Calculated properties

Formula	Space group	System	Functional	Volume [Å³ per atom]	experimental value
monoclinic CaN2Cl2	C2/m	-	vdW-DF3-opt2	25.2	-
rhombohedral LaH2Br	R-3m	at 4.5 gigapascals	HSE06+D3	16.7	-
tetragonal ZnCuAgSiSe4	I-4	-1% (100) biaxial strain	PBEsol	21.9	-
D019 InSc3	-	-	PBEsol	22.3	volume 23.13 Å³/atom (diffraction)
tetragonal NbTaTi2C4	P4mm	-	PET-MAD-S 1.6 (machine-learned potential)	10.7	-
fluorite-type SrCl2	Fm-3m	-4.5% biaxial strain in the (001) plane	LDA	24.6	unstrained SrCl2 (Fm-3m): volume 28.23 Å³/atom (diffraction)
triclinic Bi6Sn4AuAg	P1	-	HSE06	37.2	-
monoclinic Al3InP2As2	Cm	-	PBEsol	22.8	-